Measurements on GaN (F-43m) find a band gap of 3.23 eV (β, 300 K, direct).
Q: What does HSE06+D3(BJ) give for cubic gallium nitride?
A: The calculated lowest direct bandgap is 3.048 eV.

Q: What does PBE0@PBE give for Pd3Nb2S8 (Pbam)?
A: The calculated lowest direct bandgap is 2.186 eV.

In experiments on BP (F-43m), the smallest direct gap is 4.25 eV (film, photo- and electroreflectance).
Q: What does GW (G0W0@PBE) give for zincblende boron phosphide (F-43m) (-4.5% uniaxial strain along [111], other dimensions held)?
A: The calculated lowest direct bandgap is 3.822 eV.

Q: What does SCAN give for scandium tantalate (ScTaO4) (Cmc21) (at 10 GPa)?
A: The calculated lowest direct bandgap is 4.361 eV.